{"formula": "wurtzite CdTe", "sg": "P6_3mc", "case": "(10-10) face, 8.1-Å-thick slab", "xc": "DFT-PBE", "computed band gap [eV]": 1.37, "observed": "CdTe (P63mc): band gap 1.47 eV (film, UV-Vis absorption)"}
{"formula": "LiAl3 intermetallic", "sg": "I4/mmm", "case": "(100) face, 10.1-Å-thick slab", "xc": "PW91", "computed band gap [eV]": 0.00}
{"formula": "gallium aluminum oxide (GaAlO3)", "sg": "R-3", "case": "(0001) face, 8.9-Å-thick slab", "xc": "PBE0@PBE", "computed band gap [eV]": 6.02, "observed": "GaAlO3 (alloy, R-3c): band gap 6.45 eV (film, XPS energy-loss onset)"}
{"formula": "AlSrGeH", "sg": "P3m1", "case": "(11-20) face, 6.4-Å-thick slab", "xc": "DFT-PBEsol", "computed band gap [eV]": 0.00}
{"formula": "SnGeSi", "sg": "Cm", "case": "(010) surface, 6.3 Å film, hydrogen-capped", "xc": "DFT-HSE06", "computed band gap [eV]": 2.04}
{"formula": "scheelite-type PbWO4", "sg": "I41/a", "xc": "DFT-r2SCAN", "computed band gap [eV]": 3.57, "observed": "band gap 3.9 eV (scheelite)"}
{"formula": "CoIr2 intermetallic", "sg": "P-3m1", "case": "(0001) face, 12.7-Å-thick slab", "xc": "RPBE", "computed band gap [eV]": 0.00}
{"formula": "CoPd2Ni intermetallic", "sg": "Pmmm", "case": "(110) face, 6.4-Å-thick slab", "xc": "DFT (LDA)", "computed band gap [eV]": 0.00}
{"formula": "niobium arsenide (NbAs2)", "sg": "C2/m", "xc": "HSEsol", "remark": "doubtful: the gap is so narrow that the bands may be crossed or inverted", "computed band gap [eV]": 0.14, "observed": "band gap 0 eV (a metal, no gap)"}
{"formula": "ordered Sn0.5Ge0.5SSe", "case": "2D sheet", "xc": "DFT-HSE06", "computed band gap [eV]": 1.00}
{"formula": "ordered Hf0.5Zr0.5S1.5Se0.5", "sg": "Cm", "case": "2D sheet, 2-layer stack", "xc": "HSE06@PBE", "computed band gap [eV]": 1.63}
{"formula": "BaPbSn2F8", "sg": "C2/m", "case": "sheet, 2 layers", "xc": "rev-vdW-DF2", "computed band gap [eV]": 3.91}
{"formula": "cobalt chloride (CoCl2)", "sg": "P-3m1", "case": "2D sheet, 2-layer stack", "xc": "HSEsol", "computed band gap [eV]": 3.81, "observed": "CoCl2 (R-3m): band gap 3.9 eV (film, 1 layer, scanning tunnelling spectroscopy at low temperature)"}
{"formula": "β-Ge3N4", "sg": "P63/m", "xc": "HSE06@PBE", "computed band gap [eV]": 3.27}
{"formula": "HfSiO", "sg": "P4/nmm", "case": "(100) face, 6.5-Å-thick slab", "xc": "rev-vdW-DF2", "computed band gap [eV]": 0.00}
{"formula": "W2MoS3Se3", "sg": "Cm", "xc": "HSE06@PBE", "computed band gap [eV]": 1.29}